Calculated properties

HSE06 hybrid DFT run on cesium monosilicide (CsSi) [I4_1/acd], substitutional rubidium on the cesium site (12-fold site), 1 in 16 finished: calculated widest gap near the Fermi level = 1.655 eV, calculated gap between filled and empty levels = 1.655 eV
DFT (PBEsol) run on γ-aluminum trihydride finished: calculated widest gap near the Fermi level = 3.022 eV, calculated gap between filled and empty levels = 3.022 eV [expt.: AlH3 (R-3c): optical gap 3.72 eV (powder, UV-vis diffuse reflectance absorption edge)]
PBE0@PBE run on rutile germanium(IV) oxide [P4_2/mnm], substitutional nitrogen on the oxygen site, 1 in 16 finished: calculated widest gap near the Fermi level = 3.603 eV, calculated gap between filled and empty levels = 3.603 eV, net spin moment of the cell = 1 μB, largest spin moment on one atom = 0.303 μB [expt.: undoped GeO2 (rutile, P42/mnm): band gap 4.68 eV (10 K, optical absorption)]
HSE06@PBE run on Ge3Si5 [R3m], neutral oxygen at an interstitial site, 32-atom cell finished: calculated widest gap near the Fermi level = 1.050 eV, calculated gap between filled and empty levels = 1.050 eV
DFT-LDA run on β-trisilicon tetranitride, substitutional carbon on the nitrogen site (site 2 of 2), 6.25% C finished: calculated widest gap near the Fermi level = 3.004 eV, calculated gap between filled and empty levels = 0.000 eV [expt.: undoped Si3N4 (amorphous): band gap 5.0 eV (298 K)]
DFT (PBE) run on rutile titanium(IV) oxide [P4_2/mnm], substitutional nitrogen on the oxygen site, 1 in 16 finished: calculated widest gap near the Fermi level = 1.103 eV, calculated gap between filled and empty levels = 0.548 eV [expt.: undoped TiO2 (rutile, P42/mnm): band gap 3.0 eV (bulk)]
HSE06+D3(BJ) run on CaHgOS [P63mc], under +1.6% of biaxial strain in the (0001) plane (on the ordered crystal's own axes) finished: calculated widest gap near the Fermi level = 1.857 eV, calculated gap between filled and empty levels = 1.857 eV
HSE06@PBE run on Ge3Si [P3m1] finished: calculated widest gap near the Fermi level = 0.861 eV, calculated gap between filled and empty levels = 0.861 eV